Calculated properties

GFN1-xTB (tight binding) run on Al3P2As (P3m1, #156), +0.75% axial strain in the [1-100] direction finished: ΔE vs. the undeformed cell = 0.348 meV per atom, uniaxial stress σ (positive in tension) = 0.693 GPa
WC run on FeNi4 (Immm, #71), biaxial ε∥ = +1.5%, (100) plane finished: electronic DOS in a window of about ±0.2 eV centered on the Fermi energy = 1.200 states/eV per atom, degree of spin polarisation around EF = -72.85 %, largest atomic spin magnetic moment = 2.721 μB
vdW-DF2 run on Li6AsO5I (F-43m, #216) finished: VRH Poisson's ratio = 0.237, polycrystalline longitudinal elastic wave velocity vl = 5.520 km s⁻¹, polycrystalline transverse sound velocity = 3.240 km s⁻¹, Debye temperature ΘD from the average sound velocity = 457.7 K
r2SCAN+D3(BJ)-ATM run on Ca2ThTeS3 (Amm2, #38) finished: mean clamped-ion dielectric constant = 5.446, direction-averaged n(0) = 2.334
r2SCAN+rVV10 run on I-Cu2WS4 finished: mean atomic volume = 21.0 Å³ per atom
RPA@r2SCAN run on MgCu2GeO4 (I-4, #82) finished: formation enthalpy = -1.57 eV per atom
MS2 run on BAl3P3Sb (P3m1, #156) (remark: doubtful: it includes the strain energy of another functional's geometry) finished: formation enthalpy = -0.21 eV per atom
DFT-PBEsol run on TiAgGa (Amm2, #38) finished: bulk resistivity at room temperature = 38.9 micro-ohm cm
hybrid DFT (HSE06) run on Ca3Cu2Zn2P4 (P-3m1, #164), -3% axial strain in the [0001] direction finished: computed direct gap Eg,dir = 1.003 eV
PET-OMat-S (machine-learned potential) run on In2Al3N2Sb3 (R3m) finished: frequency of the lowest Γ-point optical mode (negative values denote imaginary frequencies) = 22.63 1/cm
SevenNet-l3i5 (machine-learned potential) run on MnPtNi4 (Cmmm), +1.5% uniaxial strain along [100] finished: mean atomic volume = 12.0 Å³ per atom
PET-MAD-S 1.6 (machine-learned potential) run on Ta3Mo3Al2C4 (P3m1, #156) finished: elastic constant C44 = 135.6 GPa, VRH Poisson's ratio = 0.273, polycrystalline longitudinal elastic wave velocity vl = 5.553 km s⁻¹, polycrystalline transverse sound velocity = 3.105 km s⁻¹, Debye temperature ΘD from the average sound velocity = 439.1 K
SevenNet-l3i5 (machine-learned potential) run on BeO (Fm-3m) finished: mean atomic volume = 6.1 Å³ per atom [measured: BeO (P63mc): volume = 6.90 Å³/atom (diffraction)]
DFT (r2SCAN) run on Ba2Mn2FeCoP4 (C222, #21), under 6 GPa pressure finished: frequency of the lowest Γ-point optical mode (negative values denote imaginary frequencies) = 103.7 1/cm
DFT (LDA) run on Au2CaSiSe2Te2 (C2, #5) (remark: doubtful: it includes the strain energy of another functional's geometry) finished: formation enthalpy = -0.46 eV per atom
DFT-PBEsol run on SnO2 (Pbca, #61), biaxial ε∥ = +1.5%, (001) plane finished: mean atomic volume = 11.2 Å³ per atom [measured: unstrained SnO2 (P42/mnm): volume = 11.92 Å³/atom (diffraction)]
DFT-PBEsol run on Ir (Cmcm, #63) finished: mean atomic volume = 14.1 Å³ per atom [measured: Ir (Fm-3m): volume = 14.15 Å³/atom (diffraction)]
HSEsol run on YPt3P (P4mm, #99), biaxial ε∥ = -2%, (001) plane finished: frequency of the lowest Γ-point optical mode (negative values denote imaginary frequencies) = 85.69 1/cm
DFT-PBEsol run on Ta3In (P4/mmm, #123) finished: mean atomic volume = 18.4 Å³ per atom
hybrid DFT (HSE06) run on LaGaSe2 (P21), at 1 GPa (remark: without LO-TO splitting) finished: highest Γ-point phonon frequency = 233 1/cm
hybrid DFT (HSE06) run on ScZrNi2 (P4/mmm, #123), same cell size and shape as ScZrRu2 finished: electronic DOS in a window of about ±0.2 eV centered on the Fermi energy = 0.668 states/eV per atom, ⟨vF⟩ = 4.934 10⁵ m/s
vdW-DF2 run on SnB2O3Br2 (P31m, #157) finished: mean atomic volume = 18.3 Å³ per atom
AM05 run on AlB3N3P (R3m, #160) finished: electronic DOS in a window of about ±0.2 eV centered on the Fermi energy = 0.093 states/eV per atom
SCAN run on CoAg2Cu (P4/mmm, #123) (remark: doubtful: it includes the strain energy of another functional's geometry) finished: formation enthalpy = 0.26 eV per atom
PET-OMat-S (machine-learned potential) run on Ru2Ni2Co (Immm, #71) finished: frequency of the lowest Γ-point optical mode (negative values denote imaginary frequencies) = 113.8 1/cm
DFT-PBEsol run on HfZr5Ga3N3 (Cm, #8) finished: mean atomic volume = 15.7 Å³ per atom
r2SCAN-L run on Rh4Sn7Pb (P-43m, #215) finished: formation enthalpy = -0.31 eV per atom
DFT (r2SCAN) run on LaRh2Ge2 (I4/mmm, #139) finished: ρph(300 K) in the ab plane = 34.02 micro-ohm cm, phonon-limited electrical resistivity ρc at room temperature = 12.95 micro-ohm cm, electron-phonon mass enhancement parameter λ = 0.297, electron mean free path at room temperature = 8.510 nm
hybrid DFT (HSE06) run on rhombohedral perovskite KNbO3, +1.5% axial strain along [1-100] at fixed cross-section finished: computed energy band gap = 3.72 eV
DFT (r2SCAN) run on beta-Si3N4 (P63/m, #176), -2.25% axial strain along [11-20] at fixed cross-section finished: ⟨dNN⟩ = 1.716 angstrom, shortest N–X distance (X in the first shell) = 1.712 angstrom, maximum distance from N to its first-shell neighbors = 1.731 angstrom
PET-OMat-S (machine-learned potential) run on BaLaGa4 (P6/mmm, #191) finished: bulk modulus B = 46 GPa
DFT-PBEsol run on La2Ag2SiZn (P3m1) (remark: without LO-TO splitting) finished: highest Γ-point phonon frequency = 264 1/cm